Simulation summary

Within r²SCANh, Ba2Hf3O8 in C2/m, No. 12 is found to have a calculated smallest direct gap of 5.58 eV, a calculated band gap with SOC of 5.52 eV, a theoretical density of 7.33 g/cm³ and a decomposition energy (negative if stable) of 106 meV atom⁻¹.

Cu2MgO4 in I41/a, No. 88 was studied in DFT (LDA), where its calculated smallest direct gap equals 0.77 eV.

Cs2CuFeCl6 in Imm2, No. 44 was studied in DFT (r2SCAN), where its calculated smallest direct gap equals 0.49 eV.

YbZnF4 in I41/a, No. 88 was studied in hybrid DFT (HSE06), where its calculated smallest direct gap equals 0.54 eV.

KAgS in P63/mmc, No. 194 was studied in hybrid DFT (HSE06), where its calculated smallest direct gap equals 1.38 eV.

Rb2PoBr6 in P42/m was studied in hybrid DFT (HSE06), where its calculated smallest direct gap equals 3.91 eV.

In the lab, CrO3 (Ama2) shows an optical gap of 2.0 eV (crystalline). Within hybrid DFT (HSE06), CrO3 in P-1 is found to have a calculated smallest direct gap of 2.22 eV.

When TeO2 (P41212) is measured, the smallest direct gap is 3.79 eV (alpha-TeO2 (paratellurite), powder, diffuse reflectance spectroscopy). TeO2 in P41212, No. 92 was studied in hybrid DFT (HSE06), where its calculated smallest direct gap equals 4.83 eV.

Within hybrid DFT (HSE06), AlHTe in Pmn21, No. 31 is found to have a calculated smallest direct gap of 3.29 eV, a theoretical density of 3.46 g/cm³ and a decomposition energy (negative if stable) of 32 meV atom⁻¹.

Within hybrid DFT (HSE06), RbTl4Br5 in P4/mmm, No. 123 is found to have a calculated smallest direct gap of 2.74 eV and a calculated band gap with SOC of 2.07 eV.

Within r²SCAN+rVV10, BaSiP2 in C2/c, No. 15 is found to have a calculated smallest direct gap of 1.47 eV.

Within hybrid DFT (HSE06), KNbSe3 in Cmc21, No. 36 is found to have a calculated smallest direct gap of 0.39 eV, a theoretical density of 4.25 g/cm³ and a decomposition energy (negative if stable) of 42 meV atom⁻¹.